First-principles data

CoO2H(111) surface (space group Pbcn), no spin
functional: r2SCAN+rVV10
remark: may be polar
surface energy: 1.94 J/m2

Mg3Bi2 (space group R-3)
functional: r2SCAN
density: 5.16 g/cm³
energy above competing phases: 40 meV/atom
cohesive energy: 2.22 eV/atom
experiment: Mg3Bi2 (hexagonal, P-3m1): density 5.94 g/cm³

chalcopyrite CdSnAs2(103) surface (space group I-42d)
functional: r2SCAN+rVV10
surface energy: 0.72 J/m2

Ba2Mg(NH2)6 (space group R-3)
functional: r2SCAN
magnetic moment: 0.00 μB/atom

LiZn2FeS4(100) surface (space group Pmc2_1)
functional: r2SCAN
remark: perhaps lowered by a distortion
surface energy: 0.52 J/m2

Al2HfS5 (space group I4_1/amd)
functional: r2SCAN+rVV10
volume: 20.1 Å³/atom

RuSiO4 (space group P1)
functional: r2SCAN
magnetic moment: 0.00 μB/atom

Ho3Hf5Os8 (space group Pm-3m)
functional: r2SCAN
remark: 4f moments left out
magnetic moment: 0.00 μB/atom

RuSb (space group Pnma)
functional: r2SCAN
shear modulus: 60 GPa
Young's modulus: 159 GPa

K2Fe2Cl7 (space group Imma)
functional: r2SCAN+U+rVV10
volume: 25.4 Å³/atom

MnPd4H (space group Cmmm)
functional: r2SCAN
bulk modulus: 164 GPa

TaSe (space group R-3m)
functional: vdW-DF-cx
density: 10.54 g/cm³
states at Fermi level: 0.40 per eV per atom

Mo7Se20 (space group P3)
functional: r2SCAN+rVV10
volume: 25.4 Å³/atom

Ca4AuSb3 (space group P2_1/m)
functional: r2SCAN
formation energy: -1.12 eV/atom

LaMn2N3 (space group Immm)
functional: r2SCAN
largest atomic moment: 2.87 μB
magnetisation: 0.00 T
size of the spin polarisation at Fermi level: 0.00 %
lead of parallel spins over the best other order: -218.7 meV per magnetic atom

C14 Laves phase TaFe2
functional: r2SCAN
shear modulus: 103 GPa
Young's modulus: 263 GPa
experiment: Young's modulus 282 GPa (nanoindentation)

TaSb7Se13 (space group R3m), no spin
functional: r2SCAN+rVV10
volume: 32.2 Å³/atom

BeZr2O5 (space group P2_1/c)
functional: r2SCAN
density: 5.17 g/cm³
energy above competing phases: 148 meV/atom
cohesive energy: 7.08 eV/atom

Al3SiBC4 (space group R3m), (10-11) surface
functional: r2SCAN
remark: may be polar
surface energy: 1.80 J/m2

HfO(C2O4) (space group C2/c)
functional: r2SCAN+rVV10
formation energy: -2.06 eV/atom

ordered Hf0.5Zr0.5SeS (space group P2/m)
functional: HSE06
theoretical least direct gap: 1.36 eV
theoretical band gap with spin-orbit coupling: 1.03 eV

K3AlTa4Si2O17 (space group C2/m)
functional: HSE06
theoretical band gap: 3.99 eV

Ir2OsO6 (space group P4_2/mnm)
functional: PBEsol
volume: 10.5 Å³/atom

CuBS2 (space group Pna21), (010) surface
functional: r2SCAN
ionization potential: 5.54 eV